Bi<sub>2</sub>Hg<sub>3</sub>S<sub>2</sub>Cl<sub>8</sub> (C2/m), geometry from r2SCAN plus rVV10 nonlocal correlation by B3LYP → calculated bandgap 4.36 eV; vs lab value: band gap 3.26 eV (optical measurement)
spinel MnCr<sub>2</sub>S<sub>4</sub> by revTPSS → length of lattice vector a 10.028 Å; vs lab value: a = 10.07 Å (spinel)
fluorite CaF<sub>2</sub> by LAK → V/N 13.5 A^3/atom; vs lab value: volume 13.59 Å³/atom (298 K, diffraction)
cubic GaAs by r2SCAN+D3 → P-wave velocity 5.11 km s⁻¹, shear-wave speed 3.01 km s⁻¹, T<sub>D</sub> 350 K; vs lab value: longitudinal speed of sound 5.15 km/s (acoustic velocity for backward Brillouin scattering), transverse speed of sound 3.35 km/s (300 K), Debye temperature 344 K (cubic)
tetragonal LiYF<sub>4</sub>, geometry: r2SCAN by an optimally tuned hybrid with spin-orbit coupling → calculated bandgap 13.44 eV; vs lab value: optical gap 10.5 eV (host band transition energy)
LaTe<sub>3</sub> (Cmcm) by HSEsol → T<sub>D</sub> 194 K; vs lab value: Debye temperature 180 K (from the low-temperature heat capacity, on a single crystal)
NaYTe<sub>4</sub>O<sub>10</sub> (P4<sub>2</sub>/nbc) by DFT (LDA) → length of lattice vector a 8.782 Å, unit cell dimension c 13.231 Å; vs lab value: a = 8.934, c = 13.485 Å (298 K, diffraction)
GdCd<sub>4</sub>O(BO<sub>3</sub>)<sub>3</sub> (Cm) by rev-vdW-DF2 → magnetic moment per atom 0.39 Bohr magnetons per atom
gray As (R-3m) by DFT (LDA) → polycrystalline shear modulus G 44.2 GPa, tensile modulus (isotropic) 107 GPa, polycrystalline Poisson's ratio ν 0.211, second-order elastic constant C<sub>11</sub> 158 GPa, second-order elastic constant C<sub>12</sub> 46.9 GPa, second-order elastic constant C<sub>13</sub> 33.0 GPa; vs lab value: Young's modulus 39 GPa, C11 123.6 GPa (α-As), C12 19.7 GPa (α-As), C13 64.3 GPa (single crystal, ultrasonic pulse echo)
chalcopyrite MgSiP<sub>2</sub> by DFT-PBEsol → enthalpy of formation -0.42 eV per atom
KTaO3 (Pm-3m) by MS2 → length of lattice vector a 3.986 Å; vs lab value: a = 3.99 Å (perovskite, cubic perovskite cell)
MoI2 (Cmce) by MACE-MPA-0 (a learned potential that was trained on PBE), at its own relaxed structure and not DFT's → V/N 38.1 A^3/atom; vs lab value: volume 34.64 Å³/atom (diffraction)
Eu3In2P4 (Pnnm) by r2SCAN+rVV10 → enthalpy of formation -1.06 eV per atom
marcasite-type OsP<sub>2</sub> by OFR2 → length of lattice vector a 5.098 Å, b-axis length 5.901 Å, unit cell dimension c 2.933 Å; vs lab value: a = 5.101, b = 5.902, c = 2.918 Å (diffraction, on the paper's own axes)
kesterite-type Cu<sub>2</sub>ZnGeSe<sub>4</sub> by optB88-vdW → V/N 22.6 A^3/atom; vs lab value: Cu2ZnGeSe4 (I-42m): volume 21.73 Å³/atom (diffraction)
BiMg<sub>2</sub>VO<sub>6</sub> (Pnma) by DFT (LDA) → ε<sub>∞</sub> 4.17
corundum-type Ti<sub>2</sub>O<sub>3</sub> (R-3c) by DFT-r2SCAN → μ<sub>spin</sub>(Ti) 0.00 Bohr magnetons
Tl<sub>2</sub>S (R3) by r2SCAN0 → length of lattice vector a 12.258 Å, unit cell dimension c 19.295 Å; vs lab value: a = 12.12, c = 18.175 Å (X-ray diffraction)
Ti2CS (P63/mmc) by HSE06+D3 → T<sub>D</sub> 835 K; vs lab value: Debye temperature 765 K (hexagonal 211 MAX phase, ceramic, calorimetric, specific heat)
alpha-CsCl (Pm-3m) by DFT-r2SCAN → low-frequency dielectric constant 7.4; vs lab value: static permittivity 7.2 (infrared reflectivity oscillator fit)
antifluorite Na<sub>2</sub>O by LAK → V/N 13.7 A^3/atom; vs lab value: volume 14.25 Å³/atom (diffraction)
K3CdB5O10 (P21/c) by HSEsol (remark: it relaxed far from the starting structure) → length of lattice vector a 7.530 Å, b-axis length 19.232 Å, unit cell dimension c 8.381 Å, interaxial angle β 118.68 deg
BaMn<sub>2</sub>P<sub>2</sub> (I4/mmm) by RPBE → enthalpy of formation -0.81 eV per atom
zinc-blende BeSe (F-43m), on the r2SCAN structure by G₀W₀@r2SCAN → calculated bandgap 4.28 eV; vs lab value: band gap 4.2 eV